Crystal & Space group & Case & Functional & Cohesive energy [eV per atom] & expt. \\
\hline
cubic Laves phase YAl2 & - & - & DFT-r2SCAN & 4.36 & - \\
Heusler Ru2TiSi & - & - & DFT-r2SCAN & 6.45 & - \\
WOCl4 & I4, #79 & - & DFT-r2SCAN & 4.04 & - \\
Ce3Ga3Ge2O10S3 & P-62c, #190 & - & r2SCAN+rVV10 & 5.63 & - \\
(NH4)6Sb4(SO4)3F12 & P3 & - & r2SCAN+rVV10 & 3.81 & - \\
chalcopyrite ZnGeAs2 & - & - & DFT-r2SCAN & 3.00 & - \\
YGa & Cmcm, #63 & - & r2SCAN+rVV10 & 4.46 & - \\
Tl6SI4 & P4/mnc, #128 & - & r2SCAN+rVV10 & 2.74 & - \\
marcasite FeTe2 & - & - & r2SCAN+rVV10 & 3.41 & cohesive energy 3.02 eV per atom (atomization enthalpy at 298 K, from formation enthalpy) \\
rock-salt LiH & - & structure relaxed at the r²SCAN level & RPA & 2.36 & cohesive energy 2.49 eV per atom (with the zero-point energy taken out) \\
Ruddlesden-Popper Sr2TiO4 & I4/mmm, #139 & structure relaxed at the r²SCAN level & RPA & 5.82 & - \\
AlB2-type MgB2 & P6/mmm & - & DFT-r2SCAN & 4.87 & cohesive energy 323.3 kcal/mol (derived from the formation enthalpy) \\